Computed values

HLE17 predicts that calcium selenite [P21/c] has a theoretical energy band gap of 5.03 eV.
r2SCAN meta-GGA predicts that MgBr2 [I-42d] has a theoretical energy band gap of 4.97 eV. In the lab, MgBr2 (P-3m1) shows a band gap of 8.2 eV.
r2SCAN meta-GGA predicts that NaAgIn2Se4 [Ama2] has a theoretical energy band gap of 0.00 eV.
DFT (PBEsol) gives Ba3MoO6 [C2/m] (+4.5% [100]/[010] shear strain) a theoretical energy band gap of 1.99 eV.
HSE06 hybrid DFT predicts that SrHOCl [P63mc] (under biaxial strain of +2.25% in the (11-20) plane, other dimensions fixed) has a theoretical energy band gap of 6.37 eV.
sX-LDA gives Ga2Al3AsSb4 [Cm] ([010] axis strained uniaxially by -2%) a theoretical energy band gap of 0.78 eV.
r2SCAN meta-GGA gives Cu3AsTe4 [Pm] a theoretical energy band gap of 0.00 eV.
HSE06 hybrid DFT gives KLiMoO4 [I-4] a theoretical energy band gap of 6.25 eV.
M06-SX predicts that RbKPb2P2 [P3m1] has a theoretical energy band gap of 0.89 eV.
HSE12s predicts that chalcopyrite cadmium germanium diarsenide (0.5 GPa) has a theoretical energy band gap of 0.61 eV. In the lab, CdGeAs2 (I-42d) at ambient pressure shows a band gap of 0.57 eV.
DFT-LDA predicts that CaCoGa6 [P4/mmm] has a theoretical energy band gap of 0.00 eV.
HSE06 hybrid DFT predicts that W2Ru7Co [P3m1] (+2.25% [1-100]/[0001] shear strain) has a theoretical energy band gap of 0.00 eV.